Calculated properties

Within r2SCAN, La4Sb3H3 (I-43d) is found to have a theoretical minimum direct energy gap of 0.20 eV. Within r2SCANh, Th<sub>2</sub>MgZnAs<sub>2</sub>N<sub>2</sub> (P-4m2, No. 115) is found to have a theoretical minimum direct energy gap of 1.84 eV, a theoretical E<sub>g</sub> (with SOC) of 1.67 eV, a ρ<sub>calc</sub> of 7.79 g/cc and an E<sub>compound</sub> − E<sub>competing</sub> phases of -15 meV/atom. Cs<sub>2</sub>MgAuAs (P4/nmm, No. 129) was studied in HSE06, where its theoretical minimum direct energy gap equals 1.31 eV and its theoretical E<sub>g</sub> (with SOC) equals 0.97 eV. Within HSE06, TiV<sub>2</sub>MoO<sub>10</sub> (P4/n, No. 85) is found to have a theoretical minimum direct energy gap of 2.61 eV. Within HSE06, Ca<sub>2</sub>AlTaO<sub>6</sub> (R3, No. 146) is found to have a theoretical minimum direct energy gap of 6.20 eV and a theoretical E<sub>g</sub> (with SOC) of 6.10 eV. Ca5(HAsO4)2(AsO4)2·4H2O (C2/c) was studied in HSE06, where its theoretical minimum direct energy gap equals 6.05 eV. Within r2SCAN, AgCu<sub>2</sub>TaS<sub>4</sub> (P-42m, No. 111) is found to have a theoretical minimum direct energy gap of 2.52 eV. Within HSE06, Mg<sub>3</sub>Ta<sub>4</sub>O<sub>12</sub>F<sub>2</sub> (P2<sub>1</sub>/c, No. 14) is found to have a theoretical minimum direct energy gap of 5.12 eV and a theoretical E<sub>g</sub> (with SOC) of 5.05 eV. Within HSE06, Tl<sub>3</sub>AsS<sub>3</sub> (R3m, No. 160) is found to have a theoretical minimum direct energy gap of 1.50 eV and a theoretical E<sub>g</sub> (with SOC) of 1.44 eV. Within r2SCAN, Ca2La2NiO6(O2) (C2/m) (no spin) is found to have a theoretical minimum direct energy gap of 1.53 eV. BiMg<sub>2</sub>HgAl<sub>5</sub>Te<sub>9</sub> (P1, No. 1) was studied in HSE06, where its theoretical minimum direct energy gap equals 2.36 eV and its theoretical E<sub>g</sub> (with SOC) equals 2.03 eV. InGa3N4 (Cm) was studied in HSE06, where its theoretical minimum direct energy gap equals 2.21 eV, its theoretical E<sub>g</sub> (with SOC) equals 2.21 eV, its ρ<sub>calc</sub> equals 6.39 g/cc and its E<sub>compound</sub> − E<sub>competing</sub> phases equals 72 meV/atom. In the lab, InGa3N4 (alloy, P63mc) shows a band gap of 2.55 eV (film, 105 nm, 295 K, optical transmission).